First-principles data

SnGe₈C in Cm | GGA-PBEsol | polycrystalline longitudinal sound velocity: 4.960 km s⁻¹ | polycrystalline transverse sound velocity: 2.928 km s⁻¹ | elastic-constant Debye temperature T_D: 348.5 K
PtCo in P4/nmm | GGA-PBEsol | polycrystalline longitudinal sound velocity: 5.016 km s⁻¹ | polycrystalline transverse sound velocity: 2.656 km s⁻¹ | elastic-constant Debye temperature T_D: 376.8 K
zinc-blende ZnS in F-43m | GGA-PBEsol | polycrystalline longitudinal sound velocity: 5.439 km s⁻¹ | polycrystalline transverse sound velocity: 2.859 km s⁻¹ | elastic-constant Debye temperature T_D: 355.1 K; vs experimental value: longitudinal speed of sound 5.4 km/s (from the elastic moduli and density), transverse speed of sound 2.56 km/s (sphalerite), Debye temperature 346 K (from elastic constants, from measured elastic constants)
AuPd₃Cr in C2/c | GGA-PBEsol (remark: not the ground state) | polycrystalline longitudinal sound velocity: 4.446 km s⁻¹ | polycrystalline transverse sound velocity: 2.073 km s⁻¹ | elastic-constant Debye temperature T_D: 282.8 K
ordered Ga₀.₄Al₀.₆P₀.₈As₀.₂ in Imm2 | GGA-PBEsol | polycrystalline longitudinal sound velocity: 6.589 km s⁻¹ | polycrystalline transverse sound velocity: 3.741 km s⁻¹ | elastic-constant Debye temperature T_D: 450.4 K
Ga₂BP₃ in Cm | GGA-PBEsol | polycrystalline longitudinal sound velocity: 7.028 km s⁻¹ | polycrystalline transverse sound velocity: 4.200 km s⁻¹ | elastic-constant Debye temperature T_D: 539.0 K
GaCoMo in F-43m | GGA-PBEsol | polycrystalline longitudinal sound velocity: 6.183 km s⁻¹ | polycrystalline transverse sound velocity: 3.321 km s⁻¹ | elastic-constant Debye temperature T_D: 454.8 K
ordered In₀.₂₅Al₀.₆₂₅Ga₀.₁₂₅Sb₀.₂₅As₀.₇₅ in Fmm2 | PET-OMat-S (machine-learned potential) | polycrystalline longitudinal sound velocity: 4.726 km s⁻¹ | polycrystalline transverse sound velocity: 2.680 km s⁻¹ | elastic-constant Debye temperature T_D: 297.3 K
ordered AlAs₀.₅Sb₀.₅ in Pmc2₁ | GGA-PBEsol | polycrystalline longitudinal sound velocity: 5.113 km s⁻¹ | polycrystalline transverse sound velocity: 2.833 km s⁻¹ | elastic-constant Debye temperature T_D: 317.3 K
BiYO₂Se in Cmcm | GGA-PBEsol | polycrystalline longitudinal sound velocity: 4.124 km s⁻¹ | polycrystalline transverse sound velocity: 2.123 km s⁻¹ | elastic-constant Debye temperature T_D: 272.2 K
ordered In₀.₅Al₀.₂₅Ga₀.₂₅Se in Pm | GGA-PBEsol | polycrystalline longitudinal sound velocity: 3.372 km s⁻¹ | polycrystalline transverse sound velocity: 1.997 km s⁻¹ | elastic-constant Debye temperature T_D: 229.2 K
PdNa₂H₆ in Fm-3m | PET-OMat-S (machine-learned potential) | polycrystalline longitudinal sound velocity: 3.895 km s⁻¹ | polycrystalline transverse sound velocity: 2.276 km s⁻¹ | elastic-constant Debye temperature T_D: 338.6 K
NbTa₅ in R-3m | HISS | polycrystalline longitudinal sound velocity: 4.505 km s⁻¹ | polycrystalline transverse sound velocity: 2.160 km s⁻¹ | elastic-constant Debye temperature T_D: 273.7 K
Ga₆MoNbZr₈ in I-42m | GGA-PBEsol | polycrystalline longitudinal sound velocity: 5.207 km s⁻¹ | polycrystalline transverse sound velocity: 2.670 km s⁻¹ | elastic-constant Debye temperature T_D: 336.9 K
ordered Hf₀.₂₅Ti₀.₇₅RhSi in Pm | GGA-PBEsol | polycrystalline longitudinal sound velocity: 6.450 km s⁻¹ | polycrystalline transverse sound velocity: 3.515 km s⁻¹ | elastic-constant Debye temperature T_D: 479.2 K
ZrV3Mo2Ge4 in Amm2 | GGA-PBEsol | polycrystalline longitudinal sound velocity: 6.154 km s⁻¹ | polycrystalline transverse sound velocity: 3.367 km s⁻¹ | elastic-constant Debye temperature T_D: 453.2 K